Hf2PtSe3STe2 (space group Cm) by rVV10 => cell volume per atom 25.9 A^3/atom
PrCoCuB2 (space group F222, No. 22) by DFT-PBEsol => cell volume per atom 12.3 A^3/atom
α-lithium oxide, +0.5% uniaxial deformation along [001] by DFT-PBEsol => cell volume per atom 8.1 A^3/atom; vs experiment: unstrained Li2O (Fm-3m): volume = 8.19 Å³/atom (diffraction)
ScHf2N3 (space group P-3m1, No. 164) by DFT-PBEsol => cell volume per atom 11.3 A^3/atom
Fr2TlIn3Cl6 (space group Amm2, No. 38) by r2SCAN+SOC (remark: doubtful: the cells may differ in a second way, such as a distortion that only some of them made, so their differences needn't come from the stated change) => cell volume per atom 37.4 A^3/atom
HfTa2N (space group P4/nmm, No. 129) by SCAN+rVV10 => cell volume per atom 14.7 A^3/atom
AuAlS2 (space group I-42d) by TPSSh => cell volume per atom 21.0 A^3/atom
wurtzite magnesium selenide, (0001) plane strained biaxially by +1% by DFT-PBEsol => cell volume per atom 26.4 A^3/atom